r²SCAN run on Cs3Ta(O2)4 (space group I-42m) finished: lattice contribution to the thermal conductivity along a at room temperature (Boltzmann transport, r2SCAN functional) = 0.71 W/(m K), r2SCAN lattice thermal conductivity κ_L in the b direction at room temperature from the phonon Boltzmann equation = 0.71 W/(m K), lattice thermal conductivity κ_L in the c direction at room temperature from the phonon BTE with the r2SCAN functional = 0.74 W/(m K), MFP below which phonons contribute 50% of κ_lat at room temperature (r²SCAN, BTE) = 5.6 nm, r2SCAN-BTE orientationally averaged lattice thermal conductivity at room temperature in the isotopically pure limit = 0.72 W/(m K), four-phonon scattering rate of heat-carrying phonons normalized to their total rate at room temperature (Boltzmann equation, r2SCAN functional) = 22.0 %
r²SCAN run on Ba2Sn3O8 (space group C2/m) finished: lattice contribution to the thermal conductivity along a at room temperature (Boltzmann transport, r2SCAN functional) = 5.23 W/(m K), r2SCAN lattice thermal conductivity κ_L in the b direction at room temperature from the phonon Boltzmann equation = 6.49 W/(m K), lattice thermal conductivity κ_L in the c direction at room temperature from the phonon BTE with the r2SCAN functional = 8.00 W/(m K), MFP below which phonons contribute 50% of κ_lat at room temperature (r²SCAN, BTE) = 61.9 nm, r2SCAN-BTE orientationally averaged lattice thermal conductivity at room temperature in the isotopically pure limit = 6.62 W/(m K), four-phonon scattering rate of heat-carrying phonons normalized to their total rate at room temperature (Boltzmann equation, r2SCAN functional) = 3.6 %
r²SCAN run on Be2GeSiAs4 (space group I-4) finished: lattice contribution to the thermal conductivity along a at room temperature (Boltzmann transport, r2SCAN functional) = 59.16 W/(m K), r2SCAN lattice thermal conductivity κ_L in the b direction at room temperature from the phonon Boltzmann equation = 59.16 W/(m K), lattice thermal conductivity κ_L in the c direction at room temperature from the phonon BTE with the r2SCAN functional = 56.18 W/(m K), MFP below which phonons contribute 50% of κ_lat at room temperature (r²SCAN, BTE) = 411.3 nm, r2SCAN-BTE orientationally averaged lattice thermal conductivity at room temperature in the isotopically pure limit = 61.31 W/(m K), four-phonon scattering rate of heat-carrying phonons normalized to their total rate at room temperature (Boltzmann equation, r2SCAN functional) = 6.0 %
r2SCAN+rVV10 run on YCuTe2 (space group P2/m) finished: lattice contribution to the thermal conductivity along a at room temperature (Boltzmann transport, r2SCAN functional) = 1.53 W/(m K), r2SCAN lattice thermal conductivity κ_L in the b direction at room temperature from the phonon Boltzmann equation = 3.00 W/(m K), lattice thermal conductivity κ_L in the c direction at room temperature from the phonon BTE with the r2SCAN functional = 2.14 W/(m K), MFP below which phonons contribute 50% of κ_lat at room temperature (r²SCAN, BTE) = 43.1 nm, r2SCAN-BTE orientationally averaged lattice thermal conductivity at room temperature in the isotopically pure limit = 2.23 W/(m K), four-phonon scattering rate of heat-carrying phonons normalized to their total rate at room temperature (Boltzmann equation, r2SCAN functional) = 19.0 %
r²SCAN run on Bi2MgO6 (space group P-31m) finished: lattice contribution to the thermal conductivity along a at room temperature (Boltzmann transport, r2SCAN functional) = 7.75 W/(m K), r2SCAN lattice thermal conductivity κ_L in the b direction at room temperature from the phonon Boltzmann equation = 7.75 W/(m K), lattice thermal conductivity κ_L in the c direction at room temperature from the phonon BTE with the r2SCAN functional = 4.93 W/(m K), MFP below which phonons contribute 50% of κ_lat at room temperature (r²SCAN, BTE) = 33.5 nm, r2SCAN-BTE orientationally averaged lattice thermal conductivity at room temperature in the isotopically pure limit = 6.83 W/(m K), four-phonon scattering rate of heat-carrying phonons normalized to their total rate at room temperature (Boltzmann equation, r2SCAN functional) = 6.4 %
r2SCAN+rVV10 run on Mg2CdSe3 (space group Cc) finished: lattice contribution to the thermal conductivity along a at room temperature (Boltzmann transport, r2SCAN functional) = 5.64 W/(m K), r2SCAN lattice thermal conductivity κ_L in the b direction at room temperature from the phonon Boltzmann equation = 4.95 W/(m K), lattice thermal conductivity κ_L in the c direction at room temperature from the phonon BTE with the r2SCAN functional = 5.48 W/(m K), MFP below which phonons contribute 50% of κ_lat at room temperature (r²SCAN, BTE) = 122.0 nm, r2SCAN-BTE orientationally averaged lattice thermal conductivity at room temperature in the isotopically pure limit = 5.43 W/(m K), 4ph share of heat-carrying phonon scattering at room temperature in vdW-corrected r2SCAN = 16.1 %
r²SCAN run on MgIn2Te4 (space group I-4) finished: lattice contribution to the thermal conductivity along a at room temperature (Boltzmann transport, r2SCAN functional) = 2.77 W/(m K), r2SCAN lattice thermal conductivity κ_L in the b direction at room temperature from the phonon Boltzmann equation = 2.77 W/(m K), lattice thermal conductivity κ_L in the c direction at room temperature from the phonon BTE with the r2SCAN functional = 3.61 W/(m K), MFP below which phonons contribute 50% of κ_lat at room temperature (r²SCAN, BTE) = 74.9 nm, r2SCAN-BTE orientationally averaged lattice thermal conductivity at room temperature in the isotopically pure limit = 3.10 W/(m K), four-phonon scattering rate of heat-carrying phonons normalized to their total rate at room temperature (Boltzmann equation, r2SCAN functional) = 11.0 %
r²SCAN run on MgZnO2 (space group Pmc21) finished: lattice contribution to the thermal conductivity along a at room temperature (Boltzmann transport, r2SCAN functional) = 38.48 W/(m K), r2SCAN lattice thermal conductivity κ_L in the b direction at room temperature from the phonon Boltzmann equation = 28.41 W/(m K), lattice thermal conductivity κ_L in the c direction at room temperature from the phonon BTE with the r2SCAN functional = 32.38 W/(m K), MFP below which phonons contribute 50% of κ_lat at room temperature (r²SCAN, BTE) = 112.5 nm, r2SCAN-BTE orientationally averaged lattice thermal conductivity at room temperature in the isotopically pure limit = 35.48 W/(m K), four-phonon scattering rate of heat-carrying phonons normalized to their total rate at room temperature (Boltzmann equation, r2SCAN functional) = 6.0 %
r²SCAN run on half-Heusler LiAlSi finished: lattice contribution to the thermal conductivity along a at room temperature (Boltzmann transport, r2SCAN functional) = 4.58 W/(m K), r2SCAN lattice thermal conductivity κ_L in the b direction at room temperature from the phonon Boltzmann equation = 4.58 W/(m K), lattice thermal conductivity κ_L in the c direction at room temperature from the phonon BTE with the r2SCAN functional = 4.58 W/(m K), MFP below which phonons contribute 50% of κ_lat at room temperature (r²SCAN, BTE) = 42.0 nm, r2SCAN-BTE orientationally averaged lattice thermal conductivity at room temperature in the isotopically pure limit = 4.59 W/(m K), four-phonon scattering rate of heat-carrying phonons normalized to their total rate at room temperature (Boltzmann equation, r2SCAN functional) = 23.9 %
r²SCAN run on HfSi2O6 (space group C2/c) finished: lattice contribution to the thermal conductivity along a at room temperature (Boltzmann transport, r2SCAN functional) = 9.60 W/(m K), r2SCAN lattice thermal conductivity κ_L in the b direction at room temperature from the phonon Boltzmann equation = 9.76 W/(m K), lattice thermal conductivity κ_L in the c direction at room temperature from the phonon BTE with the r2SCAN functional = 13.61 W/(m K), MFP below which phonons contribute 50% of κ_lat at room temperature (r²SCAN, BTE) = 50.4 nm, r2SCAN-BTE orientationally averaged lattice thermal conductivity at room temperature in the isotopically pure limit = 10.79 W/(m K), four-phonon scattering rate of heat-carrying phonons normalized to their total rate at room temperature (Boltzmann equation, r2SCAN functional) = 11.0 %
r²SCAN run on Sr3MoN4 (space group C2/c) finished: lattice contribution to the thermal conductivity along a at room temperature (Boltzmann transport, r2SCAN functional) = 1.65 W/(m K), r2SCAN lattice thermal conductivity κ_L in the b direction at room temperature from the phonon Boltzmann equation = 1.63 W/(m K), lattice thermal conductivity κ_L in the c direction at room temperature from the phonon BTE with the r2SCAN functional = 2.09 W/(m K), MFP below which phonons contribute 50% of κ_lat at room temperature (r²SCAN, BTE) = 37.8 nm, r2SCAN-BTE orientationally averaged lattice thermal conductivity at room temperature in the isotopically pure limit = 1.78 W/(m K), four-phonon scattering rate of heat-carrying phonons normalized to their total rate at room temperature (Boltzmann equation, r2SCAN functional) = 8.0 %
r²SCAN run on α-B2O3 finished: lattice contribution to the thermal conductivity along a at room temperature (Boltzmann transport, r2SCAN functional) = 10.91 W/(m K), r2SCAN lattice thermal conductivity κ_L in the b direction at room temperature from the phonon Boltzmann equation = 10.91 W/(m K), lattice thermal conductivity κ_L in the c direction at room temperature from the phonon BTE with the r2SCAN functional = 4.97 W/(m K), MFP below which phonons contribute 50% of κ_lat at room temperature (r²SCAN, BTE) = 13.9 nm, r2SCAN-BTE orientationally averaged lattice thermal conductivity at room temperature in the isotopically pure limit = 9.25 W/(m K), four-phonon scattering rate of heat-carrying phonons normalized to their total rate at room temperature (Boltzmann equation, r2SCAN functional) = 13.0 %; vs lab value: B2O3 (amorphous): thermal conductivity 0.52 W/(m K) (298 K, hot-wire), thermal conductivity 0.58 W/(m K) (300 K)
r²SCAN run on Mg2TaN3 (space group Cmc21) finished: lattice contribution to the thermal conductivity along a at room temperature (Boltzmann transport, r2SCAN functional) = 31.37 W/(m K), r2SCAN lattice thermal conductivity κ_L in the b direction at room temperature from the phonon Boltzmann equation = 32.29 W/(m K), lattice thermal conductivity κ_L in the c direction at room temperature from the phonon BTE with the r2SCAN functional = 37.59 W/(m K), MFP below which phonons contribute 50% of κ_lat at room temperature (r²SCAN, BTE) = 185.1 nm, r2SCAN-BTE orientationally averaged lattice thermal conductivity at room temperature in the isotopically pure limit = 34.48 W/(m K), four-phonon scattering rate of heat-carrying phonons normalized to their total rate at room temperature (Boltzmann equation, r2SCAN functional) = 2.2 %
r²SCAN run on ZrSnO4 (space group Cmmm) finished: lattice contribution to the thermal conductivity along a at room temperature (Boltzmann transport, r2SCAN functional) = 24.21 W/(m K), r2SCAN lattice thermal conductivity κ_L in the b direction at room temperature from the phonon Boltzmann equation = 25.84 W/(m K), lattice thermal conductivity κ_L in the c direction at room temperature from the phonon BTE with the r2SCAN functional = 39.20 W/(m K), MFP below which phonons contribute 50% of κ_lat at room temperature (r²SCAN, BTE) = 63.1 nm, r2SCAN-BTE orientationally averaged lattice thermal conductivity at room temperature in the isotopically pure limit = 30.60 W/(m K), four-phonon scattering rate of heat-carrying phonons normalized to their total rate at room temperature (Boltzmann equation, r2SCAN functional) = 3.7 %
r²SCAN run on TbSF (space group P4/nmm) finished: lattice contribution to the thermal conductivity along a at room temperature (Boltzmann transport, r2SCAN functional) = 5.65 W/(m K), r2SCAN lattice thermal conductivity κ_L in the b direction at room temperature from the phonon Boltzmann equation = 5.65 W/(m K), lattice thermal conductivity κ_L in the c direction at room temperature from the phonon BTE with the r2SCAN functional = 4.57 W/(m K), MFP below which phonons contribute 50% of κ_lat at room temperature (r²SCAN, BTE) = 23.2 nm, r2SCAN-BTE orientationally averaged lattice thermal conductivity at room temperature in the isotopically pure limit = 5.30 W/(m K), four-phonon scattering rate of heat-carrying phonons normalized to their total rate at room temperature (Boltzmann equation, r2SCAN functional) = 5.6 %
r2SCAN+rVV10 run on GeTeSe (space group P21/m) (remark: without scattering by electrons) finished: lattice contribution to the thermal conductivity along a at room temperature (Boltzmann transport, r2SCAN functional) = 0.77 W/(m K), r2SCAN lattice thermal conductivity κ_L in the b direction at room temperature from the phonon Boltzmann equation = 2.92 W/(m K), lattice thermal conductivity κ_L in the c direction at room temperature from the phonon BTE with the r2SCAN functional = 0.85 W/(m K), r2SCAN-BTE orientationally averaged lattice thermal conductivity at room temperature in the isotopically pure limit = 1.57 W/(m K), maximum directional lattice thermal conductivity at room temperature from the Boltzmann transport equation with r2SCAN = 2.92 W/(m K)
r²SCAN run on ilmenite-type NaBiO3 finished: lattice contribution to the thermal conductivity along a at room temperature (Boltzmann transport, r2SCAN functional) = 6.53 W/(m K), r2SCAN lattice thermal conductivity κ_L in the b direction at room temperature from the phonon Boltzmann equation = 6.53 W/(m K), lattice thermal conductivity κ_L in the c direction at room temperature from the phonon BTE with the r2SCAN functional = 2.42 W/(m K), MFP below which phonons contribute 50% of κ_lat at room temperature (r²SCAN, BTE) = 33.3 nm, r2SCAN-BTE orientationally averaged lattice thermal conductivity at room temperature in the isotopically pure limit = 5.17 W/(m K), four-phonon scattering rate of heat-carrying phonons normalized to their total rate at room temperature (Boltzmann equation, r2SCAN functional) = 8.0 %
r2SCAN+rVV10 run on Ga2TeSe2 (space group I41md) finished: lattice contribution to the thermal conductivity along a at room temperature (Boltzmann transport, r2SCAN functional) = 3.14 W/(m K), r2SCAN lattice thermal conductivity κ_L in the b direction at room temperature from the phonon Boltzmann equation = 3.14 W/(m K), lattice thermal conductivity κ_L in the c direction at room temperature from the phonon BTE with the r2SCAN functional = 3.01 W/(m K), MFP below which phonons contribute 50% of κ_lat at room temperature (r²SCAN, BTE) = 97.9 nm, r2SCAN-BTE orientationally averaged lattice thermal conductivity at room temperature in the isotopically pure limit = 3.15 W/(m K), four-phonon scattering rate of heat-carrying phonons normalized to their total rate at room temperature (Boltzmann equation, r2SCAN functional) = 14.0 %
r2SCAN+rVV10 run on ZnCN2 (space group I-42d) finished: lattice contribution to the thermal conductivity along a at room temperature (Boltzmann transport, r2SCAN functional) = 4.87 W/(m K), r2SCAN lattice thermal conductivity κ_L in the b direction at room temperature from the phonon Boltzmann equation = 4.87 W/(m K), lattice thermal conductivity κ_L in the c direction at room temperature from the phonon BTE with the r2SCAN functional = 6.23 W/(m K), MFP below which phonons contribute 50% of κ_lat at room temperature (r²SCAN, BTE) = 39.8 nm, r2SCAN-BTE orientationally averaged lattice thermal conductivity at room temperature in the isotopically pure limit = 5.38 W/(m K), four-phonon scattering rate of heat-carrying phonons normalized to their total rate at room temperature (Boltzmann equation, r2SCAN functional) = 33.3 %
r²SCAN run on HfSiO4 (space group I41/amd) finished: lattice contribution to the thermal conductivity along a at room temperature (Boltzmann transport, r2SCAN functional) = 19.34 W/(m K), r2SCAN lattice thermal conductivity κ_L in the b direction at room temperature from the phonon Boltzmann equation = 19.34 W/(m K), lattice thermal conductivity κ_L in the c direction at room temperature from the phonon BTE with the r2SCAN functional = 22.25 W/(m K), MFP below which phonons contribute 50% of κ_lat at room temperature (r²SCAN, BTE) = 88.9 nm, r2SCAN-BTE orientationally averaged lattice thermal conductivity at room temperature in the isotopically pure limit = 20.45 W/(m K), four-phonon scattering rate of heat-carrying phonons normalized to their total rate at room temperature (Boltzmann equation, r2SCAN functional) = 3.0 %; vs lab value: thermal conductivity 11 W/(m K) (polycrystal, 295 K)
r²SCAN run on BiScO4 (space group P2/c) finished: lattice contribution to the thermal conductivity along a at room temperature (Boltzmann transport, r2SCAN functional) = 11.58 W/(m K), r2SCAN lattice thermal conductivity κ_L in the b direction at room temperature from the phonon Boltzmann equation = 10.09 W/(m K), lattice thermal conductivity κ_L in the c direction at room temperature from the phonon BTE with the r2SCAN functional = 12.40 W/(m K), MFP below which phonons contribute 50% of κ_lat at room temperature (r²SCAN, BTE) = 83.0 nm, r2SCAN-BTE orientationally averaged lattice thermal conductivity at room temperature in the isotopically pure limit = 11.37 W/(m K), four-phonon scattering rate of heat-carrying phonons normalized to their total rate at room temperature (Boltzmann equation, r2SCAN functional) = 2.8 %
r²SCAN run on CdZn2O3 (space group Cc) finished: lattice contribution to the thermal conductivity along a at room temperature (Boltzmann transport, r2SCAN functional) = 10.89 W/(m K), r2SCAN lattice thermal conductivity κ_L in the b direction at room temperature from the phonon Boltzmann equation = 9.17 W/(m K), lattice thermal conductivity κ_L in the c direction at room temperature from the phonon BTE with the r2SCAN functional = 10.58 W/(m K), MFP below which phonons contribute 50% of κ_lat at room temperature (r²SCAN, BTE) = 59.1 nm, r2SCAN-BTE orientationally averaged lattice thermal conductivity at room temperature in the isotopically pure limit = 10.57 W/(m K), four-phonon scattering rate of heat-carrying phonons normalized to their total rate at room temperature (Boltzmann equation, r2SCAN functional) = 11.4 %
r2SCAN+rVV10 run on LiZn2InTe4 (space group I-42m) finished: lattice contribution to the thermal conductivity along a at room temperature (Boltzmann transport, r2SCAN functional) = 7.14 W/(m K), r2SCAN lattice thermal conductivity κ_L in the b direction at room temperature from the phonon Boltzmann equation = 7.14 W/(m K), lattice thermal conductivity κ_L in the c direction at room temperature from the phonon BTE with the r2SCAN functional = 6.84 W/(m K), MFP below which phonons contribute 50% of κ_lat at room temperature (r²SCAN, BTE) = 174.5 nm, r2SCAN-BTE orientationally averaged lattice thermal conductivity at room temperature in the isotopically pure limit = 7.19 W/(m K), four-phonon scattering rate of heat-carrying phonons normalized to their total rate at room temperature (Boltzmann equation, r2SCAN functional) = 20.9 %
r²SCAN run on Sc3AsTe3 (space group P21/m) (remark: without scattering by electrons) finished: lattice contribution to the thermal conductivity along a at room temperature (Boltzmann transport, r2SCAN functional) = 2.96 W/(m K), r2SCAN lattice thermal conductivity κ_L in the b direction at room temperature from the phonon Boltzmann equation = 5.64 W/(m K), lattice thermal conductivity κ_L in the c direction at room temperature from the phonon BTE with the r2SCAN functional = 3.07 W/(m K), r2SCAN-BTE orientationally averaged lattice thermal conductivity at room temperature in the isotopically pure limit = 3.96 W/(m K), maximum directional lattice thermal conductivity at room temperature from the Boltzmann transport equation with r2SCAN = 5.64 W/(m K)
r²SCAN run on Zr2TiO6 (space group P42/mnm) finished: lattice contribution to the thermal conductivity along a at room temperature (Boltzmann transport, r2SCAN functional) = 4.51 W/(m K), r2SCAN lattice thermal conductivity κ_L in the b direction at room temperature from the phonon Boltzmann equation = 4.51 W/(m K), lattice thermal conductivity κ_L in the c direction at room temperature from the phonon BTE with the r2SCAN functional = 5.05 W/(m K), MFP below which phonons contribute 50% of κ_lat at room temperature (r²SCAN, BTE) = 5.6 nm, r2SCAN-BTE orientationally averaged lattice thermal conductivity at room temperature in the isotopically pure limit = 4.75 W/(m K), four-phonon scattering rate of heat-carrying phonons normalized to their total rate at room temperature (Boltzmann equation, r2SCAN functional) = 16.2 %
r²SCAN run on Ga2GeO5 (space group Pnnm) finished: lattice contribution to the thermal conductivity along a at room temperature (Boltzmann transport, r2SCAN functional) = 2.52 W/(m K), r2SCAN lattice thermal conductivity κ_L in the b direction at room temperature from the phonon Boltzmann equation = 3.47 W/(m K), lattice thermal conductivity κ_L in the c direction at room temperature from the phonon BTE with the r2SCAN functional = 3.35 W/(m K), MFP below which phonons contribute 50% of κ_lat at room temperature (r²SCAN, BTE) = 11.1 nm, r2SCAN-BTE orientationally averaged lattice thermal conductivity at room temperature in the isotopically pure limit = 3.15 W/(m K), four-phonon scattering rate of heat-carrying phonons normalized to their total rate at room temperature (Boltzmann equation, r2SCAN functional) = 17.4 %
r²SCAN run on Ga8SbP7 (space group F-43m) finished: lattice contribution to the thermal conductivity along a at room temperature (Boltzmann transport, r2SCAN functional) = 37.01 W/(m K), r2SCAN lattice thermal conductivity κ_L in the b direction at room temperature from the phonon Boltzmann equation = 37.01 W/(m K), lattice thermal conductivity κ_L in the c direction at room temperature from the phonon BTE with the r2SCAN functional = 37.01 W/(m K), MFP below which phonons contribute 50% of κ_lat at room temperature (r²SCAN, BTE) = 357.8 nm, r2SCAN-BTE orientationally averaged lattice thermal conductivity at room temperature in the isotopically pure limit = 38.86 W/(m K), four-phonon scattering rate of heat-carrying phonons normalized to their total rate at room temperature (Boltzmann equation, r2SCAN functional) = 9.7 %
r2SCAN+rVV10 run on ScInTe3 (space group Cmc21) finished: lattice contribution to the thermal conductivity along a at room temperature (Boltzmann transport, r2SCAN functional) = 4.10 W/(m K), r2SCAN lattice thermal conductivity κ_L in the b direction at room temperature from the phonon Boltzmann equation = 0.64 W/(m K), MFP below which phonons contribute 50% of κ_lat at room temperature (r²SCAN, BTE) = 52.8 nm, four-phonon scattering rate of heat-carrying phonons normalized to their total rate at room temperature (Boltzmann equation, r2SCAN functional) = 11.2 %, maximum directional lattice thermal conductivity at room temperature from the Boltzmann transport equation with r2SCAN = 4.10 W/(m K)
r²SCAN run on SrO3 (space group Aea2) finished: lattice contribution to the thermal conductivity along a at room temperature (Boltzmann transport, r2SCAN functional) = 2.54 W/(m K), r2SCAN lattice thermal conductivity κ_L in the b direction at room temperature from the phonon Boltzmann equation = 2.60 W/(m K), lattice thermal conductivity κ_L in the c direction at room temperature from the phonon BTE with the r2SCAN functional = 2.26 W/(m K), MFP below which phonons contribute 50% of κ_lat at room temperature (r²SCAN, BTE) = 9.0 nm, r2SCAN-BTE orientationally averaged lattice thermal conductivity at room temperature in the isotopically pure limit = 2.47 W/(m K), four-phonon scattering rate of heat-carrying phonons normalized to their total rate at room temperature (Boltzmann equation, r2SCAN functional) = 32.4 %
r2SCAN+rVV10 run on Ba3ThSe7 (space group Imm2) finished: lattice contribution to the thermal conductivity along a at room temperature (Boltzmann transport, r2SCAN functional) = 1.76 W/(m K), r2SCAN lattice thermal conductivity κ_L in the b direction at room temperature from the phonon Boltzmann equation = 1.44 W/(m K), lattice thermal conductivity κ_L in the c direction at room temperature from the phonon BTE with the r2SCAN functional = 1.32 W/(m K), MFP below which phonons contribute 50% of κ_lat at room temperature (r²SCAN, BTE) = 23.1 nm, r2SCAN-BTE orientationally averaged lattice thermal conductivity at room temperature in the isotopically pure limit = 1.52 W/(m K), four-phonon scattering rate of heat-carrying phonons normalized to their total rate at room temperature (Boltzmann equation, r2SCAN functional) = 7.0 %
r²SCAN run on Cs2Cu2TiSe4 (space group P42/mcm) finished: lattice contribution to the thermal conductivity along a at room temperature (Boltzmann transport, r2SCAN functional) = 1.62 W/(m K), r2SCAN lattice thermal conductivity κ_L in the b direction at room temperature from the phonon Boltzmann equation = 1.62 W/(m K), lattice thermal conductivity κ_L in the c direction at room temperature from the phonon BTE with the r2SCAN functional = 1.02 W/(m K), MFP below which phonons contribute 50% of κ_lat at room temperature (r²SCAN, BTE) = 17.1 nm, r2SCAN-BTE orientationally averaged lattice thermal conductivity at room temperature in the isotopically pure limit = 1.44 W/(m K), four-phonon scattering rate of heat-carrying phonons normalized to their total rate at room temperature (Boltzmann equation, r2SCAN functional) = 15.0 %
r2SCAN+rVV10 run on chalcopyrite LiGaTe2 finished: lattice contribution to the thermal conductivity along a at room temperature (Boltzmann transport, r2SCAN functional) = 5.28 W/(m K), r2SCAN lattice thermal conductivity κ_L in the b direction at room temperature from the phonon Boltzmann equation = 5.28 W/(m K), lattice thermal conductivity κ_L in the c direction at room temperature from the phonon BTE with the r2SCAN functional = 7.19 W/(m K), MFP below which phonons contribute 50% of κ_lat at room temperature (r²SCAN, BTE) = 104.6 nm, r2SCAN-BTE orientationally averaged lattice thermal conductivity at room temperature in the isotopically pure limit = 6.09 W/(m K), four-phonon scattering rate of heat-carrying phonons normalized to their total rate at room temperature (Boltzmann equation, r2SCAN functional) = 20.0 %